First-principles data

GFN1-xTB (tight binding) gives orthorhombic nickel monosilicide in Pnma (-1% biaxial strain in the (100) plane) (remark: doubtful: it relaxed to a cell whose proportions differ from the given one's by over 8%; without LO-TO splitting) an ω_max(Γ) of 295 1/cm. In the lab, NiSi (Pnma) shows a highest zone-centre phonon of 398 cm⁻¹ (film, Raman scattering at room temperature).
rVV10 gives In₂BiSbS₂ in Cm an incompressibility of 19 GPa.
WC predicts that B₃As₂Sb in I-4m2 has an average volume per atom of 15.0 Å³ per atom.
mBEEF gives HfTiAg in P4/nmm a density of states N(E) averaged over approximately EF ± 0.2 eV of 0.655 states/eV per atom.